{"compound": "trigonal TiZrS4", "space_group": "P-3m1", "method": "PBE+D3(BJ)", "cell parameter a [angstrom]": 3.508, "c [angstrom]": 11.20, "calculated density [g cm⁻³]": 3.722, "⟨d_NN⟩ [angstrom]": 2.487, "minimum first-shell coordination distance d_min of Zr [angstrom]": 2.530, "maximum first-shell bond length around zirconium [angstrom]": 2.530}
{"compound": "triclinic PtPdSe4O10", "space_group": "P-1", "method": "rVV10", "cell parameter a [angstrom]": 5.762, "lattice parameter b [angstrom]": 6.721, "c [angstrom]": 7.074, "calculated density [g cm⁻³]": 5.437, "⟨d_NN⟩ [angstrom]": 1.788}
{"compound": "monoclinic MoW2NbSi8", "space_group": "P2/m", "system": "(010) plane strained biaxially by +1.5%", "method": "LDA", "cell parameter a [angstrom]": 6.502, "lattice parameter b [angstrom]": 3.164, "c [angstrom]": 8.635, "calculated density [g cm⁻³]": 7.882, "⟨d_NN⟩ [angstrom]": 2.619, "minimum first-shell coordination distance d_min of Mo [angstrom]": 2.614}
{"compound": "CsRb2Ni2F7", "space_group": "I4/mmm", "method": "PBE+U", "cell parameter a [angstrom]": 4.191, "c [angstrom]": 22.35}
{"compound": "monoclinic FeNi", "space_group": "C2/m", "system": "under uniaxial strain of -0.8% in the [001] direction", "method": "PBE", "cell parameter a [angstrom]": 8.349, "lattice parameter b [angstrom]": 2.527, "c [angstrom]": 4.357, "calculated density [g cm⁻³]": 8.411, "⟨d_NN⟩ [angstrom]": 2.463, "minimum first-shell coordination distance d_min of Ni [angstrom]": 2.463, "expt.": "unstrained FeNi (tetrataenite, P4/mmm): density = 8.275 g/cm³ (calculated from cell)"}
{"compound": "InBP2", "space_group": "R3m", "system": "-1.5% biaxial strain in the (10-10) plane", "method": "PBE", "cell parameter a [angstrom]": 3.709, "c [angstrom]": 37.17, "calculated density [g cm⁻³]": 4.281, "⟨d_NN⟩ [angstrom]": 2.154, "minimum first-shell coordination distance d_min of In [angstrom]": 2.432, "maximum first-shell bond length around indium [angstrom]": 2.517}
{"compound": "ScCu2", "space_group": "I4/mmm", "method": "PBEsol", "cell parameter a [angstrom]": 3.254, "c [angstrom]": 8.259, "calculated density [g cm⁻³]": 6.535, "⟨d_NN⟩ [angstrom]": 2.644}
{"compound": "trigonal Pb2Ag5O6", "space_group": "P-31m", "system": "under uniaxial strain of -2.4% in the [0001] direction", "method": "PBE", "cell parameter a [angstrom]": 6.115, "c [angstrom]": 6.346, "calculated density [g cm⁻³]": 8.481, "⟨d_NN⟩ [angstrom]": 2.167, "minimum first-shell coordination distance d_min of Ag [angstrom]": 2.108, "maximum first-shell bond length around silver [angstrom]": 2.320, "expt.": "unstrained Pb2Ag5O6 (P-31m): a = 5.932, c = 6.41 Å"}
{"compound": "rhombohedral AlGaIn2O6", "space_group": "R3", "method": "PBEsol", "cell parameter a [angstrom]": 5.177, "c [angstrom]": 14.05, "calculated density [g cm⁻³]": 6.451, "⟨d_NN⟩ [angstrom]": 1.964, "minimum first-shell coordination distance d_min of O [angstrom]": 1.903, "maximum first-shell bond length around oxygen [angstrom]": 2.294}
{"compound": "monoclinic CoLi2Si2O6", "space_group": "C2/c", "method": "PBE+U", "cell parameter a [angstrom]": 5.812, "lattice parameter b [angstrom]": 9.668, "c [angstrom]": 9.296, "β angle of the conventional unit cell [°]": 90.40}
{"compound": "orthorhombic FeMn2Ca3Ge6", "space_group": "Immm", "method": "PBE", "cell parameter a [angstrom]": 5.528, "lattice parameter b [angstrom]": 8.280, "c [angstrom]": 19.10}
{"compound": "orthorhombic Os2Si3", "space_group": "Pbcn", "system": "(001) plane strained biaxially by +3%", "method": "PBEsol", "cell parameter a [angstrom]": 11.48, "lattice parameter b [angstrom]": 9.240, "c [angstrom]": 5.473, "calculated density [g cm⁻³]": 10.63, "⟨d_NN⟩ [angstrom]": 2.398, "minimum first-shell coordination distance d_min of Os [angstrom]": 2.386, "expt.": "Os2Si3 (Pbcn): a = 11.094, b = 8.927, c = 5.551 Å (diffraction, on the paper's own axes); unstrained Os2Si3 (orthorhombic, Pbcn): density = 11.15 g/cm³ (X-ray density)"}
{"compound": "triclinic W2NiLi2O8", "space_group": "P-1", "method": "PBE", "cell parameter a [angstrom]": 4.955, "lattice parameter b [angstrom]": 5.633, "c [angstrom]": 5.885, "calculated density [g cm⁻³]": 6.851, "⟨d_NN⟩ [angstrom]": 1.893, "minimum first-shell coordination distance d_min of W [angstrom]": 1.792, "expt.": "a = 4.903, b = 5.597, c = 5.836 Å (powder XRD, on the paper's own axes)"}
{"compound": "KFeMo2O8", "space_group": "P-3m1", "method": "PBE+U", "cell parameter a [angstrom]": 5.748, "c [angstrom]": 7.326}
{"compound": "ZrHf2S4Se2", "system": "two-dimensional crystal, uniaxial ε = +3.2% along the shortest lattice translation", "method": "r²SCAN", "cell parameter a [angstrom]": 3.821, "lattice parameter b [angstrom]": 19.08, "⟨d_NN⟩ [angstrom]": 2.568, "height difference Δz between the highest and lowest atoms [angstrom]": 3.125, "minimum first-shell coordination distance d_min of S [angstrom]": 2.527, "maximum first-shell bond length around sulfur [angstrom]": 2.592}
{"compound": "TaSTe", "system": "two-dimensional crystal", "method": "PBE", "cell parameter a [angstrom]": 3.540, "⟨d_NN⟩ [angstrom]": 2.590, "height difference Δz between the highest and lowest atoms [angstrom]": 3.337, "minimum first-shell coordination distance d_min of Ta [angstrom]": 2.477, "maximum first-shell bond length around tantalum [angstrom]": 2.477}
{"compound": "CrFeO3", "space_group": "R-3", "method": "PBE", "cell parameter a [angstrom]": 5.029, "c [angstrom]": 13.72, "calculated density [g cm⁻³]": 5.165, "⟨d_NN⟩ [angstrom]": 1.941, "minimum first-shell coordination distance d_min of O [angstrom]": 1.938, "maximum first-shell bond length around oxygen [angstrom]": 2.240, "expt.": "CrFeO3 (R-3c): density = 5 g/cm³"}
{"compound": "cubic perovskite SnPbO3", "method": "PBE", "cell parameter a [angstrom]": 4.126, "calculated density [g cm⁻³]": 8.838, "⟨d_NN⟩ [angstrom]": 2.234, "expt.": "SnPbO3 (phase not stated): density = 8.1 g/cm³"}
{"compound": "Pb5SiC2", "space_group": "P3m1", "system": "-1.5% biaxial strain in the (0001) plane", "method": "PBEsol", "cell parameter a [angstrom]": 3.277, "c [angstrom]": 19.16, "calculated density [g cm⁻³]": 10.14, "⟨d_NN⟩ [angstrom]": 2.477, "minimum first-shell coordination distance d_min of C [angstrom]": 1.425, "maximum first-shell bond length around carbon [angstrom]": 1.425}
{"compound": "rhombohedral Ni4CoSi10", "space_group": "R-3m", "method": "PBEsol", "cell parameter a [angstrom]": 3.792, "c [angstrom]": 46.46, "calculated density [g cm⁻³]": 4.948, "⟨d_NN⟩ [angstrom]": 2.303, "minimum first-shell coordination distance d_min of Si [angstrom]": 2.264, "maximum first-shell bond length around silicon [angstrom]": 2.675}
{"compound": "rhombohedral AlGaAs2", "space_group": "R3m", "method": "PBEsol", "cell parameter a [angstrom]": 4.012, "c [angstrom]": 39.27, "calculated density [g cm⁻³]": 4.487, "⟨d_NN⟩ [angstrom]": 2.454}
{"compound": "trigonal LuYO3", "space_group": "P3m1", "system": "(0001) plane strained biaxially by +3%", "method": "PBE", "cell parameter a [angstrom]": 3.747, "c [angstrom]": 5.673, "calculated density [g cm⁻³]": 7.510, "⟨d_NN⟩ [angstrom]": 2.295, "minimum first-shell coordination distance d_min of Lu [angstrom]": 2.219, "maximum first-shell bond length around lutetium [angstrom]": 2.222}
{"compound": "tetragonal HfO2", "system": "(001) plane strained biaxially by -2.4%", "method": "PBEsol", "cell parameter a [angstrom]": 3.467, "c [angstrom]": 5.192, "calculated density [g cm⁻³]": 11.20, "⟨d_NN⟩ [angstrom]": 2.033, "minimum first-shell coordination distance d_min of O [angstrom]": 2.033, "maximum first-shell bond length around oxygen [angstrom]": 2.033, "expt.": "unstrained HfO2 (phase not stated): density = 10 g/cm³"}
{"compound": "monoclinic SiSn", "space_group": "Cm", "method": "PBE", "cell parameter a [angstrom]": 14.24, "lattice parameter b [angstrom]": 4.262, "c [angstrom]": 10.48, "calculated density [g cm⁻³]": 4.396, "⟨d_NN⟩ [angstrom]": 2.537, "β angle of the conventional unit cell [°]": 119.3}
{"compound": "magnetite (Fe3O4)", "space_group": "Fd-3m", "method": "PBE", "remark": "not the ground state", "cell parameter a [angstrom]": 8.517, "calculated density [g cm⁻³]": 4.978, "⟨d_NN⟩ [angstrom]": 1.976, "minimum first-shell coordination distance d_min of Fe [angstrom]": 1.936, "maximum first-shell bond length around iron [angstrom]": 2.078, "expt.": "a = 8.394 Å (magnetite, natural mineral from schist), density = 5.17 g/cm³ (cubic, 298 K)"}
{"compound": "Sb4S2TeSeI4", "space_group": "Pm", "method": "PBE+D3(BJ)", "cell parameter a [angstrom]": 8.648, "lattice parameter b [angstrom]": 4.110, "c [angstrom]": 20.77, "calculated density [g cm⁻³]": 5.691, "⟨d_NN⟩ [angstrom]": 2.792, "β angle of the conventional unit cell [°]": 90.04}
{"compound": "Au3In2", "space_group": "P-3m1", "system": "-1.2% biaxial strain in the (0001) plane", "method": "PBE", "cell parameter a [angstrom]": 4.639, "c [angstrom]": 5.820, "calculated density [g cm⁻³]": 12.56, "⟨d_NN⟩ [angstrom]": 2.810, "minimum first-shell coordination distance d_min of In [angstrom]": 2.788, "maximum first-shell bond length around indium [angstrom]": 3.373, "expt.": "unstrained Au3In2 (P-3m1): a = 4.537, c = 5.659 Å (X-ray diffraction)"}
{"compound": "tetragonal Mg2KSe2", "space_group": "I4/mmm", "system": "at a pressure of 1.5 GPa", "method": "PBE", "cell parameter a [angstrom]": 4.409, "c [angstrom]": 13.92, "calculated density [g cm⁻³]": 3.015, "⟨d_NN⟩ [angstrom]": 2.874, "average of the 4 shortest interatomic distances from the Mg site [angstrom]": 2.670}
{"compound": "trigonal Sn2GeSe3", "space_group": "P-3m1", "method": "PBE", "cell parameter a [angstrom]": 4.183, "c [angstrom]": 10.30, "calculated density [g cm⁻³]": 5.819, "⟨d_NN⟩ [angstrom]": 2.942, "minimum first-shell coordination distance d_min of Sn [angstrom]": 3.008, "maximum first-shell bond length around tin [angstrom]": 3.011}
{"compound": "tetragonal VMoN2", "space_group": "P4/mmm", "method": "PBEsol", "cell parameter a [angstrom]": 2.969, "c [angstrom]": 4.196, "calculated density [g cm⁻³]": 7.851, "⟨d_NN⟩ [angstrom]": 2.098}
{"compound": "cubic Mn4LiNaS8", "space_group": "F-43m", "system": "at a pressure of 15 GPa", "method": "PBEsol", "cell parameter a [angstrom]": 9.431, "calculated density [g cm⁻³]": 4.008, "⟨d_NN⟩ [angstrom]": 2.218, "minimum first-shell coordination distance d_min of S [angstrom]": 2.177, "maximum first-shell bond length around sulfur [angstrom]": 2.310, "volumetric change [%]": -13.56}
{"compound": "orthorhombic NiPdGe2", "space_group": "Pmc21", "system": "(001) plane strained biaxially by -1.5%", "method": "r²SCAN", "cell parameter a [angstrom]": 3.450, "lattice parameter b [angstrom]": 5.982, "c [angstrom]": 5.631, "calculated density [g cm⁻³]": 8.869, "⟨d_NN⟩ [angstrom]": 2.393, "minimum first-shell coordination distance d_min of Ge [angstrom]": 2.368}